Computed values

compound & space group & case & theory & remark & result & experiment \\
\hline
trigonal NaKCsP & P$\bar{3}$m1 & - & optB88-vdW & - & calculated smallest direct gap 0.472 eV & - \\
monoclinic NbTaAl$_{2}$O$_{8}$ & Cm & -2% (100) biaxial strain & revTPSS & - & orientationally averaged effective hole mass (harmonic average) 2.992 m₀ & - \\
tetragonal BiLa$_{4}$S$_{7}$ & P$\bar{4}$m2 & - & DFT-HSE06 & - & enthalpy of formation -1.89 eV/atom & - \\
trigonal Ni$_{2}$RhRu$_{7}$ & P3m1 & - & optB86b-vdW & - & near-Fermi-level density of states (DOS, window half-width ≈ 0.2 eV) 1.026 states/eV per atom & - \\
Hg2SnSiAs4 & I-42m & - & DFT-r2SCAN & - & enthalpy of formation 0.00 eV/atom & - \\
Cs2Ag3I2Br3 & C2/m & - & DFT-r2SCAN & - & enthalpy of formation -1.12 eV/atom & - \\
W7Ni & Im-3m & - & EAM (force field) & - & bulk modulus 268 GPa & - \\
orthorhombic SnGaLiSe$_{4}$ & Aem2 & - & TPSS & doubtful: it includes the strain energy of another functional's geometry & relative energy vs. I$\bar{4}$ ordering 43.04 meV per atom & - \\
monoclinic MnTi$_{7}$B$_{8}$ & Cm & - & PET-OMat-S (machine-learned potential) & - & volume per atom 10.3 A^3/atom & - \\
orthorhombic RhCrTe & Cmcm & 4 GPa & rVV10 & - & near-Fermi-level density of states (DOS, window half-width ≈ 0.2 eV) 0.505 states/eV per atom; polycrystalline shear modulus in the Voigt-Reuss-Hill approximation 54.39 GPa; E$_{VRH}$ 134.5 GPa; Poisson's ratio from the Hill-averaged bulk and shear moduli 0.237 & - \\
cubic SnSrO$_{3}$ & - & -1.5% (111) biaxial strain & AM05 & - & volume per atom 13.2 A^3/atom & unstrained SnSrO3 (Pnma): volume = 13.07 Å³/atom (diffraction) \\
tetragonal GaZnPt$_{2}$Ca & P4/nmm & - & r2SCAN-L & - & enthalpy of formation -0.84 eV/atom & - \\
cubic NiIrBa$_{2}$O$_{6}$ & Fm$\bar{3}$m & - & DFT-HSE06 & doubtful: it includes the strain energy of another functional's geometry & enthalpy of formation -1.79 eV/atom & - \\
cubic Sc$_{3}$GeN & Pm$\bar{3}$m & 6 GPa & DFT-HSE06 & - & calculated energy gap 0.00 eV & - \\
tetragonal Ba$_{2}$PH & P4/nmm & - & DFT-HSE06 & - & volume per atom 27.4 A^3/atom & - \\
MgIn2O4 & Cmce & on the lattice of MgLa2O4 & DFT-HSE06 & - & mean nearest-neighbour distance 2.111 Å; average nearest-neighbor distance at the 8-coordinate In site 2.649 Å & - \\